Simulation summary

At the HSE06 level, a (010) film of AgOF (~10 Å thick, indexed on the ordered crystal's axes, outermost Ag replaced by Au) shows an IP of 6.71 eV. At the HSE06 level, the (010) surface plane of RbVCl6 [C2/m] (t_film = 17.2 Å) shows an IP of 8.10 eV. At the PBEsol level, the (110) surface of ZnTe [F-43m] (12.8 Å film) shows an IP of 5.13 eV. Experimentally, it has an ionisation energy of 5.75 eV ((110) face). At the PBEsol level, the (11-20) surface of SrMnF6 [R-3m] (7.1 Å film) shows an IP of 8.20 eV. According to MS0, a sheet of HfSeTe [C2/m] (2 layers thick) has an IP of 4.96 eV. At the LDA level, a sheet of ZnBi2F12 shows an IP of 10.81 eV. According to r2SCAN, the (110) surface plane of Cs2GeBr6 [Fm-3m] (t_film = 11.3 Å) has an IP of 6.60 eV. At the optB88-vdW level, the (100) surface plane of BaCaZnP2 [Cmc21] (t_film = 6.3 Å) shows an IP of 3.76 eV. According to LDA, a (11-20) film of MgCN2 (thickness of about 8 Å, with substitution of the outermost Mg by Zn) has an IP of 6.00 eV. At the PBEsol level, a sheet of Mo2S2SeTe (remark: doubtful) shows an IP of 5.12 eV. At the HSE06 level, the (11-20) surface plane of FrKCl2 [R-3m] (t_film = 9.3 Å) shows an IP of 6.47 eV. According to HSE06, the (100) surface of SrCuSeF [P4/nmm] (8.0 Å film) has an IP of 4.47 eV.